## 4H-silicon carbide [P6$_3$mc, no. 186], at 15 GPa
PBE results
atomic volume: 9.9 Å^3/atom
experiment: SiC (R3m) at ambient pressure: volume = 10.33 Å³/atom (diffraction)

## Zr$_2$RuN$_3$ [P$\bar{3}$m1, no. 164]
LAK results
formation energy per atom: -1.16 eV per atom

## Mg3ZnO4 [Pmm2], -0.75% biaxial strain in the (010) plane
PBEsol results
remark: without LO-TO splitting
maximum zone-center phonon frequency (no LO-TO splitting): 560 1/cm

## TiSn$_2$Se$_3$Te$_3$ [P3m1, no. 156]
PBE+D3(BJ) results
formation energy per atom: -0.42 eV per atom

## fluorite-type cobalt disilicide [Fm$\bar{3}$m, no. 225]
GFN1-xTB (tight binding) results
lowest ω$_{opt}$(Γ) (< 0 if imaginary): 308.9 1/cm

## Cd3S2Se [P-3m1]
PBE results
remark: without LO-TO splitting
maximum zone-center phonon frequency (no LO-TO splitting): 246 1/cm

## NbLaSr$_2$O$_6$ [Amm2, no. 38]
LDA results
ρ: 4.996 g/cm3
mean nearest-neighbour distance: 2.072 Å
length of lattice vector a: 8.052 Å
b-axis lattice constant: 6.227 Å
unit cell dimension c: 6.670 Å
mean distance d$_{avg}$ of the 6 nearest atoms from the La site: 2.329 Å

## AsScSeTe$_2$ [R3m, no. 160]
PBE+D3(BJ) results
atomic volume: 25.5 Å^3/atom

## ZnCdS$_2$ [P3m1, no. 156], biaxially strained by +4.5% in the (0001) plane
PBE results
remark: without LO-TO splitting
maximum zone-center phonon frequency (no LO-TO splitting): 309 1/cm

## D019 GaFe$_3$
PBE results
formation energy per atom: -0.12 eV per atom

## AlKSiO$_4$ [P31c, no. 159]
PBEsol results
lowest ω$_{opt}$(Γ) (< 0 if imaginary): -25.81 1/cm
direction-averaged optical dielectric constant: 2.481
long-wavelength refractive index n$_∞$ averaged over polarisation directions: 1.575
linear birefringence (e-ray index minus o-ray index): -0.004
experiment: AlKSiO4 (kaliophilite): refractive index = 1.532 (at 589 nm); AlKSiO4 (kalsilite, P63): size of the birefringence = 0.005 (at 589 nm)

## BaCaPb2O6 [P4/mmm]
MACE-MPA-0 (machine-learned potential) results
lowest ω$_{opt}$(Γ) (< 0 if imaginary): -163.5 1/cm